[r²SCAN] InAl4Sb5 (Cm), S substituting for Sb (site 5 of 5), 1 in 15 (remark: doubtful): net magnetic moment of the simulation cell (spin only) = 0.334 μB, largest local spin magnetic moment μ_spin = 0.077 μB
[DFT-LDA] In5P2Sb3 (Imm2), (100) surface, 6.6 Å film: calculated direct band gap = 0.531 eV
[PBE+D3(BJ)] AgLi2Sn2 (I41/amd), (001) face, 9.9 Å thick film: WF = 3.9 eV
[PBEsol+SOC] hexagonal close-packed lutecium, (0001) face, 8.0 Å thick film: DOS within ~0.2 eV of EF = 2.000 states/eV per atom
[DFT-LDA] AsBGa2Sb2 (Imm2), (100) face, 7.9 Å thick film (remark: doubtful: the gap is so narrow that the bands may be crossed or inverted): calculated band gap Eg = 0.1 eV
[GGA-PBE] 2H-aluminium nitride, (10-10) face, 13.5 Å thick film: electron affinity χ = 2.9 eV [observed: AlN (P63mc): electron affinity 1.9 eV]
[rVV10] Li2NbO6Ta (R3), neutral niobium-site vacancy (VNb), cell size N_atoms = 40: net magnetic moment of the simulation cell (spin only) = 5 μB, largest local spin magnetic moment μ_spin = 0.797 μB
[r²SCAN] AuPtSn8 (C2): cell parameter a = 6.482 Å, lattice constant b = 11.69 Å, lattice parameter c = 6.533 Å
[SCAN] MgSSeZn (P3m1), (11-20) face, 4.1 Å thick film (remark: doubtful: it includes the strain energy of another functional's geometry): surface formation energy = 0.4 J/m^2
[GGA-PBEsol] caesium hexafluorobismuthate (R-3): cell parameter a = 8.025 Å, lattice parameter c = 8.178 Å, ρ_calc = 4.979 g cm⁻³, mean nearest-neighbor separation = 2.151 Å, shortest interatomic distance = 2.015 Å [observed: a = 7.93, c = 8.274 Å (diffraction)]
[PBE+D3(BJ)] Ga2SSe (P3m1), silicon replacing gallium (SiGa) (site 4 of 4), substitution level 1/16: cell parameter a = 3.704 Å, lattice parameter c = 15.54 Å, mean distance between the dopant and its 4 nearest neighbours = 2.270 Å, relative change in volume per atom = -0.242 %
[AM05] Cd3S3Se2Zn2 (R3m), (11-20) face, 6.1 Å thick film: valence band maximum below the vacuum level = 5.8 eV